| Compound | Space group | System | experiment | Method | Remark | Result |
|---|---|---|---|---|---|---|
| NbSiC | P4/nmm, #129 | - | - | SevenNet-0 (machine-learned potential) | - | heat of formation -0.24 eV/atom |
| TiAgIn<sub>2</sub> | P3m1, #156 | - | - | r2SCAN meta-GGA | - | density of electronic states g(E) within roughly 0.2 eV on either side of the Fermi level 0.683 states/eV per atom; Fermi-surface average of v<sub>F</sub> 2.865 10⁵ m/s; ħω_p (directional average) 3.037 eV; ħω_p,ab 3.542 eV; bare c-axis plasma frequency ω<sub>p</sub>,c 1.605 eV; directionally averaged resistivity–mean free path product 22.24 10⁻¹⁶ Ω m² |
| HfGeO<sub>4</sub> | I4<sub>1</sub>md, #109 | - | HfGeO4 (I41/a): bulk modulus = 242 GPa | PET-OMAD-S (machine-learned potential) | - | bulk elastic modulus 211 GPa |
| Y2B | R-3m | on the lattice of Y2C | - | r²SCAN+rVV10 | - | calculated VBM–CBM gap 0.00 eV |
| ordered Mg<sub>0.25</sub>Zn<sub>0.75</sub> | P6<sub>3</sub>/mmc, #194 | - | - | LAK | - | density of electronic states g(E) within roughly 0.4 eV on either side of the Fermi level 0.219 states/eV per atom |
| ZrC | Fm-3m, #225 | on the lattice of TiC | - | r2SCAN meta-GGA | - | density of electronic states g(E) within roughly 0.2 eV on either side of the Fermi level 0.112 states/eV per atom; ħω_p (directional average) 3.742 eV; directionally averaged resistivity–mean free path product 25.88 10⁻¹⁶ Ω m² |
| AlBAs2 | R3m | +0.8% biaxial strain in the (0001) plane | - | DFT (PBEsol) | - | calculated VBM–CBM gap 0.46 eV |
| L12 ScPd<sub>3</sub> | Pm-3m, #221 | - | - | DFT (PBEsol) | - | room-temperature resistivity 11.8 μΩ-cm |
| NbP<sub>2</sub> | C2/m, #12 | - | - | DFT (PBEsol) | - | average first-shell bond length around the P site 2.637 angstrom |
| zinc blende GaAs | - | at 3 GPa | GaAs (zincblende, F-43m) at ambient pressure: thermal conductivity = 0.45 W/(cm K) | PET-OMAD-S (machine-learned potential) | - | isotropic average of the lattice thermal conductivity tensor at 300 K 35.67 W m-1 K-1; average κ<sub>L</sub> at 300 K (isotopically pure) 36.41 W m-1 K-1 |
| antifluorite Mg<sub>2</sub>Sn | - | -1% biaxial strain in the (001) plane | unstrained Mg2Sn (C1, Fm-3m): band gap = 0.33 eV | DFT (PBEsol) | - | calculated VBM–CBM gap 0.00 eV |
| Rb<sub>2</sub>PtC<sub>2</sub> | P-3m1, #164 | - | volume = 26.08 Å³/atom (diffraction) | MS2 | - | mean atomic volume 26.4 Å^3/atom |
| K3BrO | Pm-3m | - | - | DFT (PBE) | - | electron band mass 0.36 m₀ |
| rock salt TiC | Fm-3m, #225 | - | formation enthalpy = -183.4 kJ/mol (298 K) | r2SCAN meta-GGA | - | heat of formation -1.04 eV/atom |
| pyrite-type AuSb<sub>2</sub> | - | - | volume = 24.60 Å³/atom (diffraction) | PET-OMAD-S (machine-learned potential) | - | mean atomic volume 24.8 Å^3/atom |
| D022 NbGa<sub>3</sub> | - | +1.5% biaxial strain in the (001) plane | - | DFT (PBEsol) | - | density of electronic states g(E) within roughly 0.2 eV on either side of the Fermi level 0.163 states/eV per atom; Fermi-surface average of v<sub>F</sub> 3.361 10⁵ m/s; ħω_p (directional average) 2.223 eV; ħω_p,ab 2.183 eV; bare c-axis plasma frequency ω<sub>p</sub>,c 2.302 eV; directionally averaged resistivity–mean free path product 46.25 10⁻¹⁶ Ω m² |
| hcp Cd | - | - | bulk modulus = 46 GPa | DFT (PBEsol) | - | bulk elastic modulus 60 GPa |
| zinc blende ZnO | - | +1.2% uniaxial strain along [110] | unstrained ZnO (P63mc): volume = 11.90 Å³/atom (293 K, diffraction) | r2SCAN meta-GGA | - | mean atomic volume 11.8 Å^3/atom |
| wurtzite AlN | - | -2.25% uniaxial strain along [11-20], other dimensions held | unstrained AlN (hexagonal, P63mc): band gap = 6.0 eV | PBE+D2 | - | calculated VBM–CBM gap 4.41 eV |
| ordered Sr<sub>0.25</sub>Ca<sub>0.75</sub> | Pm-3m, #221 | - | - | PET-OMAD-S (machine-learned potential) | - | transverse sound velocity v<sub>t</sub> of the polycrystalline aggregate 1.989 km s⁻¹; θ<sub>D</sub> from elastic constants 188.3 K |
| rock salt CaO | Fm-3m, #225 | - | highest zone-centre phonon = 311 cm⁻¹ | PET-OMAD-S (machine-learned potential) | without LO-TO splitting | highest optical phonon frequency at Γ 269 cm^-1 |
| Ni<sub>3</sub>Sn<sub>2</sub>P<sub>2</sub> | R-3m, #166 | - | - | PET-MAD-S 1.6 (machine-learned potential) | - | C<sub>44</sub> 52.74 GPa; Voigt-Reuss-Hill Poisson ratio ν<sub>VRH</sub> 0.341; speed of sound (longitudinal, polycrystalline) 4.507 km s⁻¹; transverse sound velocity v<sub>t</sub> of the polycrystalline aggregate 2.214 km s⁻¹; θ<sub>D</sub> from elastic constants 296.5 K |
| stishovite (SiO<sub>2</sub>) | P4<sub>2</sub>/mnm, #136 | at 7.5 GPa | SiO2 (rutile (stishovite), P42/mnm) at ambient pressure: highest zone-centre phonon = 967 cm⁻¹ (Raman scattering) | DFT (PBEsol) | without LO-TO splitting | highest optical phonon frequency at Γ 957 cm^-1 |
| Lu2HfB6 | R-3m | - | - | PET-OMAD-S (machine-learned potential) | - | mean atomic volume 10.3 Å^3/atom |
| TiSiC<sub>2</sub> | P3m1, #156 | +1% uniaxial strain along [0001] | - | GLLB-SC | - | m<sub>h</sub>* (harmonic average over directions) 0.569 m₀ |
| SnH<sub>2</sub> | I4/mmm, #139 | - | - | DFT-LDA | - | bulk elastic modulus 56 GPa |
| MgHgS2 | P-4m2 | - | - | DFT (PBEsol) | - | lowest optical phonon frequency at Γ (imaginary shown as negative) 51.14 cm^-1 |
| antifluorite Na<sub>2</sub>Se | Fm-3m, #225 | - | - | DFT-LDA | - | C<sub>44</sub> 16.80 GPa; Voigt-Reuss-Hill Poisson ratio ν<sub>VRH</sub> 0.258; speed of sound (longitudinal, polycrystalline) 4.251 km s⁻¹; transverse sound velocity v<sub>t</sub> of the polycrystalline aggregate 2.427 km s⁻¹; θ<sub>D</sub> from elastic constants 276.3 K |
| SrCuP | P6<sub>3</sub>/mmc, #194 | on the lattice of CaCuP | - | DFT (PBE) | doubtful | density of electronic states g(E) within roughly 0.2 eV on either side of the Fermi level 0.057 states/eV per atom |
| IrCu | P4/mmm, #123 | - | - | r2SCAN meta-GGA | - | phonon-limited basal-plane resistivity at 300 K 14.69 μΩ-cm; ρ<sub>c</sub> (phonon-limited, 300 K) 19.73 μΩ-cm; EPC constant λ 0.691; 300 K electron mean free path 3.322 nm |
| ordered ZnSe<sub>0.5</sub>Te<sub>0.5</sub> | P-4m2, #115 | - | - | DFT (PBEsol) | - | length of lattice vector a 4.146 angstrom; c 5.835 angstrom; D<sub>calc</sub> 5.585 g/cc; ⟨d<sub>NN</sub>⟩ 2.505 angstrom; minimum first-shell coordination distance d<sub>min</sub> of Se 2.473 angstrom; maximum first-shell Se–neighbour separation r<sub>max</sub> 2.473 angstrom |
| fcc Al | - | - | - | r2SCAN meta-GGA | - | density of electronic states g(E) within roughly 0.2 eV on either side of the Fermi level 0.357 states/eV per atom; Fermi-surface average of v<sub>F</sub> 15.35 10⁵ m/s |